Simulation summary

Measurements on PbTiO3 (P4mm) find a = 3.9 Å (tetragonal perovskite, ceramic, 300 K, powder XRD) and a density of 7.95 g/cm³ (tetragonal, single crystal, 293 K).
Task: estimate the rev-vdW-DF2 result for tetragonal perovskite PbTiO3.
Answer: lattice constant a 3.901 Å, lattice constant c 4.208 Å, density 7.860 g/cm³ and mean distance to the nearest neighbour 2.013 Å

Q: What does DFT (PBEsol) give for orthorhombic Fe2PtPd in Pmmm?
A: The lattice constant a is 2.678 Å, the lattice constant b is 3.725 Å, the lattice constant c is 5.360 Å, the density is 12.83 g/cm³ and the mean distance to the nearest neighbour is 2.655 Å.

As measured, unstrained MgTa2O6 (trirutile, P42/mnm) has a = 4.713, c = 9.187 Å.
Q: What does DFT (PBEsol) give for MgTa2O6 in P42/mnm (-0.8% uniaxial strain along [001])?
A: The lattice constant a is 4.739 Å, the lattice constant c is 9.108 Å, the density is 7.828 g/cm³, the mean distance to the nearest neighbour is 1.987 Å, the shortest distance from Mg to its first shell of neighbours is 2.077 Å and the longest distance from Mg to its first shell of neighbours is 2.094 Å.

When MnSe2O6 (P21/c) is measured, a = 5.061, b = 6.66 Å (single crystal, single-crystal X-ray diffraction, on the paper's own axes).
Task: estimate the DFT (PBE) result for monoclinic MnSe2O6 in P21/c.
Answer: lattice constant a 5.133 Å, lattice constant b 6.910 Å, lattice constant c 8.959 Å, density 3.910 g/cm³, mean distance to the nearest neighbour 1.764 Å and β of the conventional cell 124.3 °

Task: estimate the DFT (PBE) result for rhombohedral Mn2NiAuSb2 in R3m (ε_biax = -0.5% in the (0001) plane).
Answer: lattice constant a 4.332 Å, lattice constant c 21.75 Å, density 8.582 g/cm³, mean distance to the nearest neighbour 2.589 Å, shortest distance from Au to its first shell of neighbours 2.710 Å and longest distance from Au to its first shell of neighbours 2.851 Å

When unstrained HfO2 (phase not stated) is measured, the density is 10.108 g/cm³ (X-ray diffraction).
Task: estimate the DFT (PBEsol) result for o-HfO2 in Pca21 (ε_biax = -1% in the (001) plane).
Answer: lattice constant a 5.153 Å, lattice constant b 4.948 Å, lattice constant c 5.055 Å, density 10.85 g/cm³, mean distance to the nearest neighbour 2.046 Å and shortest distance from Hf to its first shell of neighbours 2.016 Å

Task: estimate the DFT-LDA result for ZnSnO3 in C2/m.
Answer: lattice constant a 12.73 Å, lattice constant b 3.216 Å, lattice constant c 5.984 Å, density 6.485 g/cm³, mean distance to the nearest neighbour 1.939 Å and β of the conventional cell 103.9 °

Task: estimate the DFT (PBE) result for rhombohedral ordered W0.75Mo0.25O3 in R-3.
Answer: lattice constant a 10.83 Å, lattice constant c 6.634 Å, density 6.202 g/cm³, mean distance to the nearest neighbour 1.913 Å, shortest distance from O to its first shell of neighbours 1.911 Å and longest distance from O to its first shell of neighbours 1.920 Å

Experimentally, unstrained TaN (B_h, P-6m2) has a = 2.936, c = 2.885 Å. Experimentally, unstrained TaN (hexagonal) has a density of 14.36 g/cm³ (X-ray density).
Task: estimate the DFT (PBEsol) result for theta-TaN (ε_biax = +0.5% in the (0001) plane).
Answer: lattice constant a 2.941 Å, lattice constant c 2.868 Å, density 15.07 g/cm³, mean distance to the nearest neighbour 2.222 Å, shortest distance from N to its first shell of neighbours 2.222 Å and longest distance from N to its first shell of neighbours 2.222 Å

Task: estimate the DFT (PBE) result for rhombohedral Ti3Nb2N5 in R-3m (ε_biax = -1.2% in the (10-10) plane).
Answer: lattice constant a 3.053 Å, lattice constant c 37.30 Å, density 6.681 g/cm³, mean distance to the nearest neighbour 2.134 Å, shortest distance from Nb to its first shell of neighbours 2.184 Å and longest distance from Nb to its first shell of neighbours 2.197 Å

Q: What does DFT (PBEsol) give for Ni5Cu3In4 in P3m1 (+2% uniaxial strain along [0001])?
A: The lattice constant a is 4.219 Å, the lattice constant c is 10.78 Å, the density is 9.428 g/cm³, the mean distance to the nearest neighbour is 2.571 Å, the shortest distance from Ni to its first shell of neighbours is 2.544 Å and the longest distance from Ni to its first shell of neighbours is 3.097 Å.

As measured, PbNb2O6 (phase not stated) has a density of 6.6 g/cm³ (298 K).
Q: What does DFT (PBE) give for rhombohedral PbNb2O6 in R3?
A: The lattice constant a is 10.63 Å, the lattice constant c is 11.83 Å, the density is 6.310 g/cm³, the mean distance to the nearest neighbour is 1.972 Å, the shortest distance from O to its first shell of neighbours is 1.818 Å and the longest distance from O to its first shell of neighbours is 2.332 Å.

Task: estimate the DFT (PBE) result for rhombohedral ordered NiGe0.25Si0.75 in R3.
Answer: lattice constant a 6.436 Å, lattice constant c 8.015 Å, density 6.787 g/cm³ and mean distance to the nearest neighbour 2.385 Å

Task: estimate the DFT (PBEsol) result for tetragonal SrAl2ZrO6 in P4/mmm.
Answer: lattice constant a 3.679 Å, lattice constant c 7.378 Å, density 5.467 g/cm³ and mean distance to the nearest neighbour 1.978 Å

Experimentally, Be2Cr (P63/mmc) at ambient pressure has a density of 4.245 g/cm³ (X-ray density).
Q: What does r2SCAN meta-GGA give for cubic Be2Cr in Fd-3m (under 9 GPa)?
A: The lattice constant a is 5.844 Å, the density is 4.661 g/cm³, the mean distance to the nearest neighbour is 2.185 Å and the mean distance from the Cr site to its 16 nearest neighbours is 2.450 Å.

Experimentally, Mg2Pb (antifluorite, Fm-3m) at ambient pressure has a density of 5.1 g/cm³. Experimentally, Mg2Pb (cF12, Fm-3m) at ambient pressure has a = 6.81 Å.
Task: estimate the r2SCAN meta-GGA result for antifluorite Mg2Pb (under 2 GPa).
Answer: lattice constant a 6.725 Å, density 5.586 g/cm³, mean distance to the nearest neighbour 2.912 Å, shortest distance from Mg to its first shell of neighbours 2.912 Å, longest distance from Mg to its first shell of neighbours 2.912 Å and change in volume -4.226 %

Task: estimate the DFT (PBEsol) result for trigonal WMo2 in P-3m1 (uniaxial [0001] strain of +2.4%).
Answer: lattice constant a 4.403 Å, lattice constant c 2.785 Å, density 13.34 g/cm³, mean distance to the nearest neighbour 2.705 Å, shortest distance from W to its first shell of neighbours 2.708 Å and longest distance from W to its first shell of neighbours 2.785 Å

Q: What does DFT (PBEsol) give for rhombohedral AgLi5AlSn in R3m?
A: The lattice constant a is 4.549 Å, the lattice constant c is 22.25 Å, the density is 3.601 g/cm³, the mean distance to the nearest neighbour is 2.723 Å, the shortest distance from Al to its first shell of neighbours is 2.629 Å and the longest distance from Al to its first shell of neighbours is 2.818 Å.

Task: estimate the DFT (PBEsol) result for orthorhombic Sb2RuFeO6 in Pmm2 (remark: doubtful).
Answer: lattice constant a 3.675 Å, lattice constant b 7.456 Å, lattice constant c 4.650 Å, density 6.469 g/cm³ and mean distance to the nearest neighbour 1.952 Å

Q: What does PBE+D3(BJ) give for hexagonal AlBNP in P-6m2 (uniaxial [11-20] strain of -4.5%)?
A: The lattice constant a is 3.162 Å, the lattice constant c is 6.483 Å, the density is 2.530 g/cm³, the mean distance to the nearest neighbour is 1.790 Å, the shortest distance from P to its first shell of neighbours is 1.787 Å and the longest distance from P to its first shell of neighbours is 1.819 Å.

Q: What does DFT (PBEsol) give for orthorhombic ordered W0.5Mo0.5Si2 in Cmme (ε_biax = -1% in the (010) plane)?
A: The lattice constant a is 4.482 Å, the lattice constant b is 7.859 Å, the lattice constant c is 8.962 Å, the density is 8.252 g/cm³, the mean distance to the nearest neighbour is 2.586 Å and the shortest distance from W to its first shell of neighbours is 2.592 Å.

When unstrained SiO2 (amorphous, fused quartz glass) is measured, the density is 2.2 g/cm³ (293 K).
Q: What does r2SCAN meta-GGA give for tetragonal SiO2 in I4/mmm (ε_biax = +0.5% in the (001) plane)?
A: The lattice constant a is 8.986 Å, the lattice constant c is 5.209 Å, the density is 1.897 g/cm³, the mean distance to the nearest neighbour is 1.605 Å, the shortest distance from O to its first shell of neighbours is 1.602 Å and the longest distance from O to its first shell of neighbours is 1.611 Å.

Task: estimate the DFT (PBEsol) result for rhombohedral RbKSn2O3 in R-3m (ε_biax = +0.5% in the (0001) plane).
Answer: lattice constant a 6.126 Å, lattice constant c 14.35 Å, density 4.380 g/cm³, mean distance to the nearest neighbour 2.332 Å, shortest distance from O to its first shell of neighbours 2.058 Å and longest distance from O to its first shell of neighbours 2.058 Å

In experiments on InTe (Fm-3m), a = 6.16 Å (NaCl type, made at high pressure and temperature). In experiments on InTe (tetragonal, I4/mcm), the density is 6.29 g/cm³.
Task: estimate the DFT-LDA result for NaCl-type InTe.
Answer: lattice constant a 6.078 Å, density 7.171 g/cm³, mean distance to the nearest neighbour 3.039 Å, shortest distance from Te to its first shell of neighbours 3.039 Å and longest distance from Te to its first shell of neighbours 3.039 Å

Task: estimate the PBE+U result for hexagonal K3B2V3O12 in P-62m.
Answer: lattice constant a 8.616 Å and lattice constant c 3.736 Å

Experiment gives NaAlTe2 (I4/mcm) a = 8.31 Å.
Q: What does DFT (PBEsol) give for tetragonal NaAlTe2 in I4/mcm?
A: The lattice constant a is 8.120 Å, the lattice constant c is 6.778 Å, the density is 4.535 g/cm³, the mean distance to the nearest neighbour is 2.833 Å, the shortest distance from Te to its first shell of neighbours is 2.648 Å and the longest distance from Te to its first shell of neighbours is 2.648 Å.

Task: estimate the DFT (PBEsol) result for rhombohedral HfNb3N4 in R-3m (under 2 GPa).
Answer: lattice constant a 3.109 Å, lattice constant c 30.49 Å, density 10.02 g/cm³, mean distance to the nearest neighbour 2.194 Å, shortest distance from N to its first shell of neighbours 2.179 Å and longest distance from N to its first shell of neighbours 2.214 Å

Q: What does PBE+D3(BJ) give for rhombohedral ordered InTe0.125S0.125Se0.75 in R3m (ε_biax = -1% in the (0001) plane)?
A: The lattice constant a is 8.018 Å, the lattice constant c is 25.32 Å, the density is 5.484 g/cm³, the mean distance to the nearest neighbour is 2.638 Å, the shortest distance from Te to its first shell of neighbours is 2.808 Å and the longest distance from Te to its first shell of neighbours is 2.808 Å.

Task: estimate the DFT (PBEsol) result for tetragonal TiRuIrAl in P4mm.
Answer: lattice constant a 3.037 Å, lattice constant c 5.983 Å, density 11.08 g/cm³, mean distance to the nearest neighbour 2.599 Å, shortest distance from Ti to its first shell of neighbours 2.585 Å and longest distance from Ti to its first shell of neighbours 3.075 Å

Task: estimate the DFT (PBEsol) result for trigonal ordered Hf0.5Zr1.5NbN3 in P3m1 (ε_biax = +0.5% in the (0001) plane).
Answer: lattice constant a 3.195 Å, lattice constant c 15.40 Å, density 8.808 g/cm³, mean distance to the nearest neighbour 2.237 Å, shortest distance from Hf to its first shell of neighbours 2.236 Å and longest distance from Hf to its first shell of neighbours 2.237 Å

Task: estimate the r2SCAN meta-GGA result for W2Mo in Cmme (+2.4% biaxial strain in the (001) plane).
Answer: lattice constant a 3.244 Å, lattice constant b 4.600 Å, lattice constant c 13.14 Å, density 15.71 g/cm³, mean distance to the nearest neighbour 2.722 Å and shortest distance from W to its first shell of neighbours 2.721 Å

Q: What does DFT (PBEsol) give for monoclinic PtPdTe4 in P2/m?
A: The lattice constant a is 5.109 Å, the lattice constant b is 4.041 Å, the lattice constant c is 6.999 Å, the density is 9.328 g/cm³, the mean distance to the nearest neighbour is 2.688 Å and the β of the conventional cell is 90.23 °.